Calculated properties

Task: estimate the PBE+D3(BJ) result for RuSe2 [P-3m1].
Answer: bulk modulus 70 GPa

Task: estimate the PBE result for InGa2N3 [Imm2].
Answer: bulk modulus 151 GPa

Q: What does rev-vdW-DF2 give for B2NP [P-6m2]?
A: The bulk modulus is 93 GPa.

Q: What does SevenNet-0 (machine-learned potential) give for Ba2TiNbO6 [P4/mmm]?
A: The bulk modulus is 157 GPa.

Q: What does r²SCAN give for Lu5Sn3 [P63/mcm]?
A: The bulk modulus is 73 GPa.

In the lab, Sb2Te3 (R-3m) shows a bulk modulus of 36.1 GPa (alpha, rhombohedral, powder, equation of state from earlier experiments).
Q: What does LDA give for Sb2Te3 [R-3m]?
A: The bulk modulus is 46 GPa.

In the lab, GaAs (cubic, F-43m) shows a bulk modulus of 75 GPa.
Q: What does PBE give for rock-salt GaAs [Fm-3m]?
A: The bulk modulus is 71 GPa.

Task: estimate the PW91 result for Li3Ag [Fm-3m].
Answer: bulk modulus 26 GPa